Relaxed structures from a DFT study of Be on Mg's site in MgAl2O4 (Fd-3m)

They can include metastable forms and reference structures, such as a clean host or a free molecule. Learned potentials proposed many of the starting structures, and made any amorphous part.

A periodic cell (Al24BeMg11O48), relaxed in DD-RSH-CAM:
84
Lattice="-8.0847 -4.0424 4.0424 -4.0424 4.0424 8.0847 -4.0424 8.0847 -4.0424" pbc="T T T"
Al -4.016 6.078 -2.046
O -5.91 6.202 -1.932
O -4.13 6.207 -0.152
O -5.911 7.988 -0.15
Al -1.992 1.992 0.022
O -10.087 4.019 -0.015
Al -8.108 4.07 0.018
Al -6.048 6.072 -0.015
O -3.922 1.902 0.114
O -6.171 4.168 0.101
O -7.955 5.962 0.098
Mg -7.09 1.009 1.021
Be -11.115 5.051 1.008
Mg -7.069 9.09 1.007
O -3.925 0.109 1.907
O -10.211 1.882 1.912
O -2.137 1.905 1.907
O -7.961 4.16 1.901
O -6.169 5.958 1.889
Al -1.994 0.019 1.994
Al -4.041 2.016 2.016
O -12.138 4.021 2.035
Al -6.056 4.049 2.01
Al -8.106 6.044 1.989
O -10.085 6.083 2.036
O -5.949 2.139 2.127
O -4.151 3.932 2.124
O -8.227 7.937 2.113
O -8.181 -0.155 2.165
Mg -5.064 -1.015 3.034
Mg -9.103 3.046 3.02
Mg -5.044 7.066 3.028
O -9.958 -0.154 3.941
O -4.154 2.135 3.923
O -5.946 3.935 3.919
O -8.229 6.157 3.893
O -10.009 7.938 3.897
O -8.101 -2.008 4.022
Al -6.065 2.028 4.039
Al -4.035 4.042 4.036
Al -12.104 4.069 4.014
Al -10.133 6.045 4.018
Al -8.089 8.064 4.034
Al -8.062 -0.025 4.061
O -7.973 1.91 4.15
O -6.176 0.123 4.15
O -10.221 4.16 4.161
O -12.024 5.961 4.168
O -6.178 8.177 4.158
O -7.973 9.966 4.15
Mg -11.102 1.009 5.033
Mg -7.072 5.056 5.05
Mg -11.115 9.091 5.054
O -7.973 0.123 5.946
O -6.176 1.91 5.946
O -3.927 4.148 5.943
O -7.964 8.178 5.946
Al -6.086 -0.02 6.037
O -12.021 4.168 5.952
O -10.234 5.958 5.953
Al -8.082 2.028 6.058
Al -10.112 4.049 6.067
Al -12.138 6.072 6.075
Al -6.053 8.06 6.068
O -9.995 2.139 6.174
O -8.203 3.935 6.177
O -14.055 6.202 6.212
O -5.916 6.151 6.206
O -12.272 7.988 6.211
Mg -9.088 -1.015 7.059
Mg -5.043 3.034 7.08
Mg -9.094 7.066 7.078
O -8.199 2.136 7.969
O -10 3.932 7.971
O -12.275 6.208 7.993
Al -10.106 2.016 8.081
Al -8.087 4.042 8.088
Al -14.169 6.08 8.107
O -10.215 0.109 8.197
O -12.008 1.902 8.199
O -6.18 4.149 8.195
O -10.216 1.905 9.985
Al -10.128 0.019 10.128
Al -12.101 1.991 10.13

A periodic cell (Al24BeMg11O48, charge +1, net moment 1 μB), relaxed in DD-RSH-CAM with forces of up to 0.13 eV/Å left:
84
Lattice="-8.0847 -4.0424 4.0424 -4.0424 4.0424 8.0847 -4.0424 8.0847 -4.0424" pbc="T T T"
Al -4.002 6.066 -2.058
O -5.887 6.212 -1.943
O -9.923 3.85 -0.176
O -4.111 6.22 -0.174
O -5.917 7.983 -0.145
Al -2.02 1.998 0.035
Al -7.967 4.048 -0.009
Al -6.023 6.085 -0.023
O -3.925 1.902 0.122
O -6.128 4.169 0.088
O -7.945 5.935 0.084
Mg -7.074 0.992 1.039
Mg -7.089 9.077 0.993
Be -11.442 5.381 1.333
O -3.933 0.11 1.919
O -10.197 1.868 1.882
O -2.146 1.912 1.921
O -7.956 4.154 1.868
O -6.166 5.952 1.875
Al -2.023 0.024 2.005
Al -4.051 2.02 2.023
Al -6.039 4.051 2.019
Al -8.097 6.035 1.976
O -5.953 2.149 2.132
O -4.151 3.939 2.126
O -12.157 4.105 2.052
O -10.173 6.107 2.053
O -8.238 7.918 2.102
O -8.177 -0.171 2.181
Mg -5.071 -1.019 3.043
Mg -9.106 3.052 3.009
Mg -5.027 7.039 3.013
O -9.969 -0.147 3.943
O -4.161 2.145 3.928
O -5.949 3.944 3.921
O -8.241 6.138 3.873
O -10.005 7.944 3.901
Al -6.071 2.035 4.044
Al -4.052 4.048 4.027
Al -12.108 4.072 4.029
Al -10.136 6.05 4.032
Al -8.102 8.037 4.028
O -8.125 -1.982 4.111
Al -8.074 0.009 4.07
O -7.98 1.922 4.149
O -7.944 9.952 4.138
O -6.184 0.13 4.158
O -10.226 4.167 4.156
O -12.031 5.968 4.167
O -6.172 8.128 4.152
Mg -11.103 1.017 5.034
Mg -11.101 9.111 5.04
Mg -7.074 5.055 5.054
O -3.904 4.142 5.95
O -12.019 4.164 5.944
O -10.23 5.957 5.947
O -7.953 8.166 5.933
Al -6.093 0.011 6.045
O -7.982 0.137 5.956
O -6.178 1.919 5.954
Al -8.088 2.044 6.06
Al -10.106 4.048 6.064
Al -12.123 6.056 6.062
Al -6.051 8.034 6.085
O -9.998 2.148 6.172
O -8.205 3.943 6.183
O -5.904 6.134 6.227
O -14.04 6.177 6.191
O -12.249 7.974 6.188
Mg -9.11 -0.991 7.069
Mg -5.038 3.04 7.089
Mg -9.072 7.05 7.066
O -8.206 2.14 7.971
O -10.001 3.933 7.974
O -12.252 6.182 7.977
Al -10.111 2.037 8.07
Al -8.09 4.043 8.094
Al -14.145 5.932 8.083
O -10.223 0.119 8.174
O -12.007 1.901 8.211
O -6.183 4.151 8.208
Al -10.109 0.001 10.004
O -10.212 1.882 9.992
Al -12.095 1.983 10.133

A periodic cell (Al24BeMg11O48, charge +1, net moment 1 μB), relaxed in DD-RSH-CAM with forces of up to 0.13 eV/Å left:
84
Lattice="-8.0847 -4.0424 4.0424 -4.0424 4.0424 8.0847 -4.0424 8.0847 -4.0424" pbc="T T T"
Al -4.051 5.812 -2.013
O -5.873 6.213 -1.947
O -4.116 6.223 -0.193
O -5.904 7.989 -0.159
Al -1.978 1.987 0.025
O -10.088 4.056 -0.012
Al -8.103 4.077 0.017
Al -6.057 6.078 -0.006
O -3.908 1.893 0.128
O -6.162 4.182 0.09
O -7.945 5.975 0.085
Be -10.986 5.224 0.88
Mg -7.089 1.016 1.021
Mg -7.069 9.112 1.005
O -3.939 0.109 1.911
O -10.267 1.878 1.935
O -2.124 1.888 1.912
O -7.962 4.173 1.892
O -6.162 5.971 1.878
Al -2.095 0.012 2.003
Al -4.057 2.034 2.017
Al -6.053 4.056 2.011
O -12.12 4.32 2.03
O -10.062 6.123 1.991
Al -8.101 6.054 1.98
O -5.951 2.153 2.118
O -4.146 3.941 2.117
O -8.21 7.954 2.114
O -8.184 -0.142 2.153
Mg -5.078 -1.004 3.033
Mg -9.111 3.053 3.016
Mg -5.051 7.062 3.051
O -9.956 -0.159 3.938
O -4.151 2.143 3.914
O -5.941 3.945 3.912
O -8.233 6.143 3.878
O -10.005 7.932 3.896
O -8.058 -1.973 4.002
Al -6.066 2.043 4.035
Al -4.033 4.048 4.036
Al -10.138 6.046 4.012
Al -8.086 8.026 4.006
Al -8.058 -0.003 4.053
O -6.174 0.144 4.144
O -7.976 1.922 4.144
Al -12.116 4.072 4.113
O -10.245 4.162 4.163
O -12.036 5.953 4.171
O -6.189 8.176 4.173
O -7.994 9.957 4.205
Mg -11.087 1.008 5.038
Mg -7.069 5.052 5.048
Mg -11.125 9.086 5.039
O -7.97 0.134 5.942
O -6.172 1.919 5.946
O -3.922 4.148 5.948
O -10.252 5.95 5.95
Al -6.079 0.002 6.03
O -12.034 4.167 5.97
O -7.97 8.073 5.954
Al -8.081 2.037 6.053
Al -10.104 4.05 6.079
Al -12.148 6.084 6.098
Al -6.026 8.019 6.069
O -9.997 2.15 6.172
O -8.203 3.945 6.176
O -5.901 6.134 6.212
O -14.065 6.21 6.234
O -12.271 7.99 6.212
Mg -9.09 -1 7.058
Mg -5.041 3.034 7.089
Mg -9.12 7.005 7.11
O -8.198 2.142 7.967
O -10.001 3.94 7.973
O -12.291 6.22 8.012
Al -10.105 2.02 8.08
Al -8.097 4.042 8.076
Al -14.185 6.089 8.128
O -10.213 0.113 8.196
O -12.005 1.905 8.203
O -6.179 4.142 8.217
O -10.212 1.91 9.983
Al -10.128 0.025 10.117
Al -12.091 1.993 10.121
